DFT results

| Formula | Symmetry | System | Method | Remark | Result | lab value |
|---|---|---|---|---|---|---|
| Ba3Lu4O9 | R-3 | - | DFT-r2SCAN | - | formation energy -3.49 eV per atom | - |
| La2Si2O7 | C2/m | - | r2SCAN+D3(BJ)-ATM | - | formation energy -3.45 eV per atom | - |
| MgAl2Se4 | I-42m | (001) in-plane biaxial strain of +3% | QSGW | - | theoretical band gap 3.93 eV | - |
| ordered Sn0.25Ge0.375Si0.375 | R3m | - | DFT-PBEsol | - | bulk modulus 66 GPa | - |
| NiAs-type barium oxide | - | -2.4% uniaxial deformation along [1-100] | DFT-r2SCAN | - | static dielectric constant 22.8 | unstrained BaO (Fm-3m): static permittivity 34 (dielectric measurement up to radio frequencies) |
| Mg2SeTe | I-42d | at 4.5 GPa | DFT-PBEsol | without LO-TO splitting | highest zone-center phonon 333 cm⁻¹ | - |
| CsClF6 | R-3 | (0001) in-plane biaxial strain of -0.8% | optB88-vdW | - | volume 16.4 Å³ per atom | - |
| VFe2 | I4/mmm | - | MACE-MPA-0 (machine-learned potential) | - | bulk modulus 170 GPa | - |